First-principles data

Calculations on Pt3Au (P4/mmm) with rev-vdW-DF2 yield a formation energy of 0.04 eV atom⁻¹.

With LAK, we obtain for tetragonal CoNi3Zr8 (P422) (remark: doubtful: it includes the strain energy of another functional's geometry) a formation energy of -0.16 eV atom⁻¹.

With r2SCAN+D3(BJ)-ATM, we obtain for β-beryllium oxide a formation energy of -2.98 eV atom⁻¹. As measured, BeO (P63mc) has a formation enthalpy of -611 kJ/mol (298 K).

With PBEsol, we obtain for rhombohedral CdO2Te3Zn4 (R3m) a formation energy of -0.52 eV atom⁻¹.

Calculations on tetragonal ordered Cs1.5K0.5Te (P-4m2) with r2SCAN-L yield a formation energy of -1.17 eV atom⁻¹.

Calculations on HfTi4Mn (C2/m) with N12 yield a formation energy of -0.12 eV atom⁻¹.

Calculations on Ba2BiO6 (Fm-3m) with PBEsol yield a formation energy of -1.28 eV atom⁻¹.

Calculations on rhombohedral AsBiOZn (R-3m) with LDA (remark: doubtful: it includes the strain energy of another functional's geometry) yield a formation energy of -0.52 eV atom⁻¹.

With PET-OMat-S (machine-learned potential), we obtain for tetragonal Ag2V3 (I4/mmm) a formation energy of 0.15 eV atom⁻¹.

Calculations on C16 NiZr2 with MACE-MPA-0 (machine-learned potential) yield a formation energy of -0.33 eV atom⁻¹. When NiZr2 (I4/mcm) is measured, the formation enthalpy is -93.5 kJ/mol (by direct synthesis calorimetry).

Calculations on tetragonal BaHLiO (P4/nmm) with HSE06 (remark: doubtful: it includes the strain energy of another functional's geometry) yield a formation energy of -1.55 eV atom⁻¹.

Calculations on tetragonal GeRb2Se4Zn (I-42m) with PET-OMAD-S (machine-learned potential) yield a formation energy of -0.79 eV atom⁻¹.

With r2SCAN, we obtain for Mg3Y3IrSi2 (P-62m) a formation energy of -0.72 eV atom⁻¹.

Calculations on tetragonal Al2CoNi (P4/mmm) with OFR2 yield a formation energy of -0.63 eV atom⁻¹.

With PBEsol, we obtain for tetragonal Cs4FH3 (I4/mmm) a formation energy of -0.81 eV atom⁻¹.

Calculations on rhombohedral Al3B4N7 (R3m) with PET-OMat-S (machine-learned potential) yield a formation energy of -0.98 eV atom⁻¹.

With PBEsol, we obtain for ZnAlPSe (R3m) a formation energy of -0.61 eV atom⁻¹.

Calculations on tetragonal ordered Sc0.2In0.8N (I-4m2) with MACE-MPA-0 (machine-learned potential) yield a formation energy of -0.28 eV atom⁻¹.

With LDA, we obtain for NbNS (P21/c) a formation energy of -1.06 eV atom⁻¹.

With r2SCAN, we obtain for TiWS3Se (P3m1) (remark: doubtful: it includes the strain energy of another functional's geometry) a formation energy of -1.03 eV atom⁻¹.

Calculations on Pb5SSe2Te2 (R3m) with PBEsol yield a formation energy of -0.47 eV atom⁻¹.

Calculations on tetragonal Cd2MgS2Te (I-4m2) with r2SCAN yield a formation energy of -0.98 eV atom⁻¹.

Calculations on GaB2NSb2 (P3m1) with BLYP yield a formation energy of 0.23 eV atom⁻¹.

With HSE06, we obtain for orthorhombic AlMoW (Fmm2) a formation energy of -0.07 eV atom⁻¹.

With r2SCAN, we obtain for rhombohedral Ga3O6Sc (R-3) a formation energy of -2.38 eV atom⁻¹.

With r2SCAN+SOC, we obtain for trigonal N3V5W (P3m1) a formation energy of -0.81 eV atom⁻¹.

With PET-OMat-S (machine-learned potential), we obtain for BaPb3-type yttrium trialuminide a formation energy of -0.43 eV atom⁻¹. When YAl3 (P63/mmc) is measured, the formation enthalpy is -186 kJ/mol, or -0.481 eV per atom (give or take 0.019, at 298 K, by high-temperature Calvet calorimetry).

With HSE06, we obtain for tetragonal Si2WZr2 (P4/mbm) (remark: doubtful: it includes the strain energy of another functional's geometry) a formation energy of -0.83 eV atom⁻¹.

Calculations on triclinic CdIn2SSe2Te (P1) with r2SCAN yield a formation energy of -0.69 eV atom⁻¹.

With PBEsol, we obtain for BaSrAuSb (F-43m) a formation energy of -0.90 eV atom⁻¹.

Calculations on monoclinic ordered Cs0.5Rb0.5LiMgO2 (Cm) with r2SCAN yield a formation energy of -2.08 eV atom⁻¹.

Calculations on orthorhombic Sc2Se4Ti (Cmmm) with PBEsol yield a formation energy of -1.55 eV atom⁻¹.